{"formula": "ScCrH4", "sg": "P4/mmm", "case": "ISPIN = 1", "xc": "DFT-r2SCAN", "volume per atom [A^3/atom]": 7.1}
{"formula": "Ba2YBiO6", "sg": "R-3", "xc": "DFT-PBE", "volume per atom [A^3/atom]": 16.3, "experiment": "Ba2YBiO6 (Fm-3m): volume = 15.73 Å³/atom (diffraction)"}
{"formula": "Dy4Ni2InGe4", "sg": "C2/m", "xc": "DFT-PBE", "volume per atom [A^3/atom]": 20.0, "experiment": "volume = 19.69 Å³/atom (293 K, diffraction)"}
{"formula": "NaTl2VSe4", "sg": "I-42m", "xc": "r2SCAN+rVV10", "volume per atom [A^3/atom]": 27.3}
{"formula": "LiAgB2O4", "sg": "P-1", "xc": "r2SCAN+rVV10", "volume per atom [A^3/atom]": 10.0}
{"formula": "Mn4Al5Cr3O16", "sg": "Pm", "xc": "r2SCAN+U", "volume per atom [A^3/atom]": 10.2}
{"formula": "ZnNb2S4", "sg": "Fd-3m", "case": "ISPIN = 1", "xc": "r2SCAN+rVV10", "volume per atom [A^3/atom]": 18.6}
{"formula": "TaRuGe", "sg": "Pnma", "xc": "DFT-r2SCAN", "volume per atom [A^3/atom]": 15.3}
{"formula": "MgAu2Sn3", "sg": "P-4m2", "xc": "DFT-r2SCAN", "volume per atom [A^3/atom]": 23.6}
{"formula": "GdRh2BeSi", "sg": "I4mm", "xc": "DFT-r2SCAN", "volume per atom [A^3/atom]": 15.7}
{"formula": "Tl3InCl6", "sg": "P-3", "xc": "HSEsol", "volume per atom [A^3/atom]": 35.6}
{"formula": "W2Ru4GaSb", "sg": "P4/mmm", "xc": "DFT-r2SCAN", "volume per atom [A^3/atom]": 14.9}
{"formula": "inverse perovskite LiSrF3", "xc": "r2SCAN+rVV10", "volume per atom [A^3/atom]": 10.9}
{"formula": "MgV2O6 (magnesium metavanadate)", "sg": "C222", "xc": "r2SCAN+U", "volume per atom [A^3/atom]": 19.1, "experiment": "MgV2O6 (C2/m): volume = 11.28 Å³/atom (diffraction)"}
{"formula": "HfReSi", "sg": "P-62m", "xc": "DFT-PBE", "volume per atom [A^3/atom]": 15.9}
{"formula": "NaSb(BO3)2", "sg": "R-3", "xc": "DFT-r2SCAN", "volume per atom [A^3/atom]": 10.7}
{"formula": "HgPdF4", "sg": "P21/c", "xc": "DFT-r2SCAN", "volume per atom [A^3/atom]": 13.9}
{"formula": "Rb2TlCuF6", "sg": "Fm-3m", "xc": "DFT-r2SCAN", "volume per atom [A^3/atom]": 17.1}
{"formula": "Ba2AuSbO3", "sg": "P3m1", "xc": "r2SCAN+rVV10", "volume per atom [A^3/atom]": 26.6}
{"formula": "Ti8Nb", "sg": "P-62m", "xc": "DFT-r2SCAN", "volume per atom [A^3/atom]": 17.2}
{"formula": "Zr4PbBi", "sg": "I4mm", "xc": "DFT-r2SCAN", "volume per atom [A^3/atom]": 23.7}
{"formula": "FeCo2NiB4", "sg": "Pmm2", "xc": "DFT-r2SCAN", "volume per atom [A^3/atom]": 7.8}
{"formula": "LiFe2OF5", "sg": "C2", "xc": "PBE+U", "volume per atom [A^3/atom]": 12.0}
{"formula": "Co4Sb5As3", "sg": "P1", "xc": "DFT-r2SCAN", "volume per atom [A^3/atom]": 18.3}